Simulation summary

At the r2SCAN meta-GGA level, Mo2 Ru3 [I4/mmm] shows a DOS within ~0.2 eV of E_F of 1.123 states/eV per atom.
According to LAK, Cd3 Mg2 Te5 [R3m] has a calculated direct band gap of 1.773 eV. When Cd0.6Mg0.4Te (alloy, F-43m) is measured, the band gap is 2.35 eV (film, 5 K).
At the HSE06 hybrid DFT level, PbPd6Bi [Amm2] shows a calculated E_gap of 0.00 eV.
According to PET-MAD-S 1.6 (machine-learned potential), Hf1 S2 Sn1 Te2 [Imma] (biaxially strained by +2.4% in the (001) plane) has a mean atomic volume of 28.2 Å³/atom.
According to r2SCAN meta-GGA, SrCaY4O8 [F-43m] (-1.6% biaxial strain in the (001) plane) (remark: doubtful) has a hole effective mass (harmonic mean over directions) of 1.567 m_e.
According to DFT (PBEsol), As2 La2 O2 Ti1 Zn1 [P-4m2] has a DOS within ~0.2 eV of E_F of 0.531 states/eV per atom.
At the WC level, Ga1 Ni1 Pd1 Rh1 [F-43m] shows a DOS within ~0.2 eV of E_F of 1.145 states/eV per atom, a Fermi-surface average of v_F of 1.722 10⁵ m/s, a spin polarization ratio near the Fermi energy of -58.80 % and a maximum local spin moment of 0.525 μ_B.
According to SevenNet-0 (machine-learned potential), Ga4 H4 Na3 Rb1 [Pm] has an E_form of -0.18 eV atom⁻¹.